NbAl2Mn3 (space group P4/mmm) by r2SCAN → volume per atom 14.9 Å³ per atom
VZn₃ (space group Fm-3m) by HISS → volume per atom 14.8 Å³ per atom; vs experiment: VZn3 (Pm-3m): volume = 14.24 Å³/atom (diffraction)